crystal & symmetry & functional & volume [Å³/atom] & measured \\
\hline
Cd$_{2}$ZnTe$_{3}$ & C2, #5 & r²SCAN & 33 & - \\
Ca$_{5}$N$_{2}$SeS & Cm, #8 & r2SCAN+D4 & 21 & - \\
UCo & I2$_{1}$3, #199 & GGA-PBEsol & 15 & volume 16.05 Å³/atom (diffraction) \\
Zr5TiN6 & P-6 & GGA-PBEsol & 12 & - \\
Zr$_{2}$Nb & P4/nmm, #129 & r²SCAN & 22 & - \\
CdZnPbGeAs$_{4}$ & I$\bar{4}$, #82 & GGA-PBEsol & 26 & - \\
Zr$_{8}$Cu$_{2}$FeNi & P422, #89 & LDA & 17 & - \\
YSc2N3 & P21/m & MACE-MPA-0 (machine-learned potential) & 13 & - \\
Ga$_{2}$PAs & R$\bar{3}$m, #166 & r²SCAN & 22 & - \\
Pd2Au & C2/c & GGA-PBEsol & 15 & - \\
Hf$_{4}$Ti$_{4}$NiPd$_{3}$ & Pm, #6 & r2SCAN+rVV10 & 18 & - \\
Al$_{5}$InSb$_{6}$ & P31m, #157 & r²SCAN & 30 & - \\
Cu$_{2}$Ni$_{3}$Ge$_{2}$ & R$\bar{3}$m, #166 & LDA & 12 & - \\
Zn$_{3}$Hg$_{2}$Se$_{2}$Te$_{3}$ & Cm, #8 & HSE & 29 & - \\
Co$_{2}$Ag$_{2}$CuRu & C2/m, #12 & r²SCAN & 14 & - \\
Mn$_{2}$Rh$_{3}$Sb & P$\bar{3}$m1, #164 & SevenNet-0 (machine-learned potential) & 15 & - \\
SnGePb$_{5}$Si & P222, #16 & GGA-PBEsol & 35 & - \\
CsRb2CrF6 & Fm-3m & r2SCAN+rVV10 & 20 & - \\
W$_{2}$S$_{5}$O & C2/m, #12 & r²SCAN & 27 & - \\
In$_{6}$Al$_{3}$GaP$_{10}$ & C2, #5 & SevenNet-0 (machine-learned potential) & 24 & - \\
scandium arsenate & Cmcm, #63 & GAM & 13 & - \\
Mg$_{2}$Hg$_{3}$Te$_{5}$ & F222, #22 & HSE & 35 & - \\
Hf3TiV6Mo4 & Cm & PET-MAD-S 1.6 (machine-learned potential) & 16 & - \\
PbCdSn$_{2}$TeSe$_{3}$ & Pmmm, #47 & r²SCAN & 28 & - \\